{"compound": "Bi3CuGe6O18", "space_group": "P1", "method": "r2SCAN meta-GGA", "largest atomic magnetic moment [μB]": 0.93, "saturation magnetization [T]": 0.06}
{"compound": "La5Sn3", "space_group": "P63/mcm", "method": "r2SCAN+rVV10", "largest atomic magnetic moment [μB]": 0.32, "saturation magnetization [T]": 0.12, "spin polarization ratio at the Fermi energy (absolute value) [%]": 59, "E(lowest non-FM order) − E(FM) [meV per magnetic atom]": 22}
{"compound": "Mg4VN4", "space_group": "P-1", "method": "r2SCAN+rVV10", "largest atomic magnetic moment [μB]": 0.25, "saturation magnetization [T]": 0.00, "E(lowest non-FM order) − E(FM) [meV per magnetic atom]": -16}
{"compound": "hexagonal MnNiGa", "method": "r2SCAN meta-GGA", "largest atomic magnetic moment [μB]": 3.75, "saturation magnetization [T]": 1.19, "spin polarization ratio at the Fermi energy (absolute value) [%]": 3, "E(lowest non-FM order) − E(FM) [meV per magnetic atom]": 77}
{"compound": "ScMo", "space_group": "Pm-3m", "method": "r2SCAN+rVV10", "largest atomic magnetic moment [μB]": 1.30, "saturation magnetization [T]": 0.00, "spin polarization ratio at the Fermi energy (absolute value) [%]": 0.00, "E(lowest non-FM order) − E(FM) [meV per magnetic atom]": -15}
{"compound": "Co3Al4", "space_group": "R-3m", "method": "r2SCAN meta-GGA", "remark": "the magnetic order is undecided", "largest atomic magnetic moment [μB]": 0.42, "saturation magnetization [T]": 0.14, "spin polarization ratio at the Fermi energy (absolute value) [%]": 51, "E(lowest non-FM order) − E(FM) [meV per magnetic atom]": -1}
{"compound": "Fe3Ni12Rh", "space_group": "P4/mmm", "method": "r2SCAN meta-GGA", "largest atomic magnetic moment [μB]": 3.20, "saturation magnetization [T]": 1.28, "spin polarization ratio at the Fermi energy (absolute value) [%]": 63, "E(lowest non-FM order) − E(FM) [meV per magnetic atom]": 21}
{"compound": "Mn11Sb8", "space_group": "Pnma", "method": "r2SCAN meta-GGA", "largest atomic magnetic moment [μB]": 4.12, "saturation magnetization [T]": 0.00, "spin polarization ratio at the Fermi energy (absolute value) [%]": 0.00, "E(lowest non-FM order) − E(FM) [meV per magnetic atom]": -15}
{"compound": "Fe3PtN", "space_group": "Pm-3m", "method": "r2SCAN meta-GGA", "largest atomic magnetic moment [μB]": 2.66, "saturation magnetization [T]": 1.79, "spin polarization ratio at the Fermi energy (absolute value) [%]": 71, "E(lowest non-FM order) − E(FM) [meV per magnetic atom]": 94, "observed": "saturation moment per atom = 1.55 μB"}
{"compound": "Fe7Co4Ga", "space_group": "P-1", "method": "r2SCAN meta-GGA", "largest atomic magnetic moment [μB]": 2.94, "saturation magnetization [T]": 2.20, "spin polarization ratio at the Fermi energy (absolute value) [%]": 32, "E(lowest non-FM order) − E(FM) [meV per magnetic atom]": 120}
{"compound": "Fe2Co3Ge", "space_group": "P-3m1", "method": "r2SCAN meta-GGA", "largest atomic magnetic moment [μB]": 3.16, "saturation magnetization [T]": 1.83, "spin polarization ratio at the Fermi energy (absolute value) [%]": 39, "E(lowest non-FM order) − E(FM) [meV per magnetic atom]": 106}
{"compound": "NdCo9Si2", "space_group": "I41/amd", "method": "r2SCAN meta-GGA", "remark": "4f moments left out", "largest atomic magnetic moment [μB]": 1.60, "saturation magnetization [T]": 1.00, "spin polarization ratio at the Fermi energy (absolute value) [%]": 27, "E(lowest non-FM order) − E(FM) [meV per magnetic atom]": 61, "observed": "saturation moment per atom = 0.925 μB (BaCd11-derived tetragonal, 4.2 K)"}
{"compound": "UNiZn", "space_group": "P-62m", "method": "r2SCAN meta-GGA", "largest atomic magnetic moment [μB]": 1.95, "saturation magnetization [T]": 0.00, "spin polarization ratio at the Fermi energy (absolute value) [%]": 0.00, "E(lowest non-FM order) − E(FM) [meV per magnetic atom]": -11}
{"compound": "Ca3CoRhO6", "space_group": "R-3c", "method": "r2SCAN meta-GGA", "remark": "the magnetic order is undecided", "largest atomic magnetic moment [μB]": 2.72, "saturation magnetization [T]": 0.36, "E(lowest non-FM order) − E(FM) [meV per magnetic atom]": -2, "observed": "ordered moment = 3.7 μB (for Co, along c, ordered trigonal prismatic Co site, neutron diffraction), saturation moment per atom = 0.3636 μB (in a saturating field, field-induced saturation magnetisation)"}
{"compound": "monoclinic CuNb2O6", "method": "HSE06 hybrid DFT", "largest atomic magnetic moment [μB]": 0.77, "saturation magnetization [T]": 0.00, "E(lowest non-FM order) − E(FM) [meV per magnetic atom]": -2}
{"compound": "TbFeAl", "space_group": "Amm2", "method": "r2SCAN meta-GGA", "remark": "4f moments left out", "largest atomic magnetic moment [μB]": 2.76, "saturation magnetization [T]": 0.00, "spin polarization ratio at the Fermi energy (absolute value) [%]": 0.00, "E(lowest non-FM order) − E(FM) [meV per magnetic atom]": -63, "observed": "TbFeAl (MgZn2 type, P63/mmc): saturation moment per atom = 2.15 μB"}
{"compound": "Tc3Fe13", "space_group": "Amm2", "method": "r2SCAN meta-GGA", "largest atomic magnetic moment [μB]": 2.76, "saturation magnetization [T]": 1.96, "spin polarization ratio at the Fermi energy (absolute value) [%]": 20, "E(lowest non-FM order) − E(FM) [meV per magnetic atom]": 62}
{"compound": "ReSb7As24Te48", "space_group": "Cm", "method": "r2SCAN+rVV10", "remark": "the magnetic order is undecided", "largest atomic magnetic moment [μB]": 1.10, "saturation magnetization [T]": 0.01, "E(lowest non-FM order) − E(FM) [meV per magnetic atom]": 0.0}
{"compound": "Sr2RuNbO6", "space_group": "I4/m", "method": "r2SCAN meta-GGA", "largest atomic magnetic moment [μB]": 0.63, "saturation magnetization [T]": 0.09, "spin polarization ratio at the Fermi energy (absolute value) [%]": 100, "E(lowest non-FM order) − E(FM) [meV per magnetic atom]": 40}
{"compound": "MgFeGaO4", "space_group": "Imma", "method": "r2SCAN+U", "largest atomic magnetic moment [μB]": 4.03, "saturation magnetization [T]": 0.00, "E(lowest non-FM order) − E(FM) [meV per magnetic atom]": -10}
{"compound": "Co4GaGe3", "space_group": "R3", "method": "r2SCAN meta-GGA", "largest atomic magnetic moment [μB]": 0.89, "saturation magnetization [T]": 0.36, "spin polarization ratio at the Fermi energy (absolute value) [%]": 100, "E(lowest non-FM order) − E(FM) [meV per magnetic atom]": 15}
{"compound": "La4Ru", "space_group": "Pbcm", "method": "r2SCAN meta-GGA", "largest atomic magnetic moment [μB]": 0.37, "saturation magnetization [T]": 0.00, "spin polarization ratio at the Fermi energy (absolute value) [%]": 0.00, "E(lowest non-FM order) − E(FM) [meV per magnetic atom]": -4}
{"compound": "PrUTe6", "space_group": "Amm2", "method": "r2SCAN+rVV10", "remark": "4f moments left out", "largest atomic magnetic moment [μB]": 2.59, "saturation magnetization [T]": 0.00, "spin polarization ratio at the Fermi energy (absolute value) [%]": 0.00, "E(lowest non-FM order) − E(FM) [meV per magnetic atom]": -8}
{"compound": "Cr2Ru", "space_group": "Fd-3m", "method": "r2SCAN meta-GGA", "remark": "the magnetic order is undecided", "largest atomic magnetic moment [μB]": 0.20, "saturation magnetization [T]": 0.00, "spin polarization ratio at the Fermi energy (absolute value) [%]": 0.00, "E(lowest non-FM order) − E(FM) [meV per magnetic atom]": 0.0}
{"compound": "Ce2InO2", "space_group": "I4/mmm", "method": "HSE06 hybrid DFT", "remark": "the magnetic order is undecided", "largest atomic magnetic moment [μB]": 0.92, "saturation magnetization [T]": 0.00}
{"compound": "LiNiIrF6", "space_group": "P4_2nm", "method": "r2SCAN+U", "largest atomic magnetic moment [μB]": 1.75, "saturation magnetization [T]": 0.00, "E(lowest non-FM order) − E(FM) [meV per magnetic atom]": -1}
{"compound": "CaTi3Bi4", "space_group": "P-3m1", "method": "r2SCAN meta-GGA", "remark": "the magnetic order is undecided", "largest atomic magnetic moment [μB]": 0.90, "saturation magnetization [T]": 0.15, "spin polarization ratio at the Fermi energy (absolute value) [%]": 16, "E(lowest non-FM order) − E(FM) [meV per magnetic atom]": 0.0}
{"compound": "Sr24Ca7MnO32", "space_group": "R3m", "method": "r2SCAN meta-GGA", "remark": "the magnetic order is undecided", "largest atomic magnetic moment [μB]": 3.96, "saturation magnetization [T]": 0.06, "E(lowest non-FM order) − E(FM) [meV per magnetic atom]": 0.0}
{"compound": "TmMnGe", "space_group": "Pnma", "method": "r2SCAN meta-GGA", "remark": "4f moments left out", "largest atomic magnetic moment [μB]": 3.81, "saturation magnetization [T]": 0.00, "spin polarization ratio at the Fermi energy (absolute value) [%]": 0.00, "E(lowest non-FM order) − E(FM) [meV per magnetic atom]": -75}
{"compound": "Ti5Bi", "space_group": "P2_1/m", "method": "r2SCAN+rVV10", "remark": "the magnetic order is undecided", "largest atomic magnetic moment [μB]": 0.91, "saturation magnetization [T]": 0.17, "spin polarization ratio at the Fermi energy (absolute value) [%]": 0.00}
{"compound": "Pu2In3Bi3", "space_group": "Pmmm", "method": "r2SCAN meta-GGA", "largest atomic magnetic moment [μB]": 5.34, "saturation magnetization [T]": 0.00, "spin polarization ratio at the Fermi energy (absolute value) [%]": 0.00, "E(lowest non-FM order) − E(FM) [meV per magnetic atom]": -69}
{"compound": "Mn3CoSi4", "space_group": "R3", "method": "r2SCAN meta-GGA", "largest atomic magnetic moment [μB]": 2.10, "saturation magnetization [T]": 0.79, "spin polarization ratio at the Fermi energy (absolute value) [%]": 58, "E(lowest non-FM order) − E(FM) [meV per magnetic atom]": 34}